AlPd8Ge2 [C2/m]
functional: r2SCAN meta-GGA
unscreened Drude plasma energy: 4.80 eV
smallest principal value of unscreened ħω_p: 4.27 eV
−Re(ε)/Im(ε) at a wavelength of 633 nm: 0.20
fraction of incident sunlight absorbed by an opaque specimen: 38 %
VLT (10 nm film): 27 %
width of the hyperbolic region: 0.00 eV

Ca2FeAgN [P4/mmm]
functional: r2SCAN meta-GGA
formation energy from the elements: -0.51 eV per atom

CuBaF4 [I4/mcm]
functional: r²SCAN+U
average volume of barium atoms by Bader partitioning: 23.5 Å3
average volume of copper atoms by Bader partitioning: 11.7 Å3
average volume of fluorine atoms by Bader partitioning: 15.4 Å3

Bi2CaB4O10 [P-1]
functional: r²SCAN shifted to the HSE06 gap with spin–orbit coupling
long-wavelength refractive index: 1.93
electronic part of the relative permittivity (εel): 3.74
refractive index at 589 nm: 1.98
double refraction at long wavelengths: 0.066
birefringence at 589 nm: 0.071
Abbe number Vd: 27

TiNpCdO6 [P-31c]
functional: r2SCAN meta-GGA
formation energy from the elements: -2.72 eV per atom

Fe3Ba2F10 [P2_1/c]
functional: r²SCAN+U
single-crystal elastic constant C46: 0.8 GPa

CsCaICl2 [P4/mmm]
functional: r²SCAN+rVV10
⟨q_Bader⟩(Cs): 0.86 e
⟨q_Bader⟩(Ca): 1.57 e
⟨q_Bader⟩(I): -0.76 e
⟨q_Bader⟩(Cl): -0.83 e

Cu15Pd2Y2 [R-3m]
functional: r2SCAN meta-GGA
CIELAB lightness L*: 81
colour parameter a*: 1
color parameter b*: -1
chroma in the CIE L*a*b* colour space: 2

CaYbCN2I2 [Cm]
functional: r²SCAN+rVV10
⟨q_Bader⟩(Ca): 1.56 e
⟨q_Bader⟩(Yb): 1.58 e
⟨q_Bader⟩(C): 1.71 e
⟨q_Bader⟩(N): -1.67 e
⟨q_Bader⟩(I): -0.75 e

RuFeYP2 [I-4m2]
functional: r2SCAN meta-GGA
modulus of rigidity: 109 GPa
E: 267 GPa
Poisson's coefficient ν: 0.22
mass density: 6.95 g/cm³
modulus of hydrostatic compression: 156 GPa
AU: 0.31

Y3Ag4SnS8 [R-3m]
functional: r2SCAN meta-GGA
intraband plasma frequency: 2.22 eV
r.m.s. Fermi speed: 6.61 ×10⁵ m/s
product of resistivity and mean free path: 68.1 ×10⁻¹⁶ Ω m²
lowest free-carrier plasma energy: 1.56 eV
highest plasma frequency ωp in any direction: 2.48 eV
ρ0λ along the best axis: 55.6 ×10⁻¹⁶ Ω m²

Ru4NbHf5 [P4/mmm]
functional: r2SCAN meta-GGA
CIELAB lightness L*: 77
colour parameter a*: 1
color parameter b*: 5
chroma in the CIE L*a*b* colour space: 5

C7H5CuN4S [P21/c]
functional: r²SCAN+rVV10
single-crystal elastic constant C11: 43.1 GPa
single-crystal elastic constant C12: 9.4 GPa
single-crystal elastic constant C13: 8.6 GPa
single-crystal elastic constant C22: 25.7 GPa
single-crystal elastic constant C23: 13.7 GPa
single-crystal elastic constant C33: 26.8 GPa

PtBr3 [R-3]
functional: r²SCAN+rVV10
single-crystal elastic constant C11: 38.7 GPa
single-crystal elastic constant C12: 12.6 GPa
single-crystal elastic constant C13: 16.4 GPa
single-crystal elastic constant C33: 49.3 GPa
single-crystal elastic constant C44: 16.2 GPa
single-crystal elastic constant C14: -0.1 GPa

AgNdP4O12 [P2_1/c]
functional: r2SCAN meta-GGA
remark: 4f levels left out
distance to the convex hull: 0.0 meV/atom
mass density: 3.95 g/cm³

KI [Pm-3m]
functional: r²SCAN+rVV10
computed minimum vertical gap between the valence and conduction bands: 4.34 eV
computed Eg (with SOC): 4.01 eV
experimental value: KI (rock salt, Fm-3m): band gap = 6.34 eV (mostly low-temperature values); KI (rocksalt, Fm-3m): band gap = 6.0 eV

Zn2Mg7Ba3 [R-3m]
functional: r2SCAN meta-GGA
bulk modulus K: 27 GPa

Sr6Ir(CN2)2N3 [P21212]
functional: r2SCAN meta-GGA
linear pressure coefficient of Eg: -5.9 meV/GPa
computed band gap volume deformation potential: 0.37 eV
computed volume deformation potential of the minimum direct band gap: 0.26 eV
logarithmic volume derivative of the magnetic moment: 0.21
modulus of hydrostatic compression: 63.4 GPa

CuNaBr4 [P2_1/c]
functional: r²SCAN+rVV10
⟨q_Bader⟩(Na): 0.87 e
⟨q_Bader⟩(Cu): 0.80 e
⟨q_Bader⟩(Br): -0.42 e

AuCoNb2 [P4/mmm]
functional: r2SCAN meta-GGA
net magnetization: 0.00 μ_B/atom

PdNiGe2 [P2_1/m]
functional: r2SCAN meta-GGA
number of electrons in occupied 4p states per Ge atom: 2.7
occupied Ge 4p band centre relative to EF: -3.98 eV

TaCu2AgS4 [P-42m]
functional: r²SCAN shifted to the HSE06 gap
long-wavelength refractive index: 2.38
electronic part of the relative permittivity (εel): 5.68
refractive index at 589 nm: 2.53
double refraction at long wavelengths: 0.095
birefringence at 589 nm: 0.129
Abbe number Vd: 12

RbBaNbSe4 [P21/m]
functional: r²SCAN+rVV10
distance to the convex hull: 0.0 meV/atom
cohesive energy of the solid: 4.47 eV per atom
mass density: 4.45 g/cm³

Ta4SrS8 [C2/m]
functional: r2SCAN meta-GGA
first-neighbor distance r(Ta–S): 2.43 Å
first-neighbor distance r(Sr–S): 2.93 Å

BaMnF5 [C2/c]
functional: r²SCAN+U
net magnetization: 0.00 μ_B/atom

TlYSeS [P-6m2]
functional: r²SCAN+rVV10
electron DOS mass mde: 1.1 m0
electron effective density of states (Nc) at 300 K: 2.8e+19 cm^-3
energy offset of the second conduction band from the first: 0.21 eV
effective mass of holes: 0.35 m0
density-of-states mass md* for holes: 0.38 m0
effective DOS Nv (T = 300 K): 5.8e+18 cm^-3

Zn2HgMgSe4 [I-42m]
functional: r²SCAN+rVV10
E(VB) − E(VB−1): 0.00 eV

Y2MnO8As [I-4m2]
functional: r²SCAN+U
computed minimum vertical gap between the valence and conduction bands: 1.89 eV

Ni8CoFe2 [C2/m]
functional: r2SCAN meta-GGA
net magnetization: 1.30 T
Fermi-level spin polarization: -65 %

Co2ThSi2 [I4/mmm]
functional: r2SCAN meta-GGA
net magnetization: 0.21 T
Fermi-level spin polarization: 13 %

Bi4In2Sr3 [Pnnm]
functional: r²SCAN+rVV10
formation energy from the elements: -0.75 eV per atom

Zr2Ni7 [C2/m]
functional: r2SCAN meta-GGA
volume: 12.6 Å3/atom
experimental value: volume = 12.76 Å³/atom (diffraction)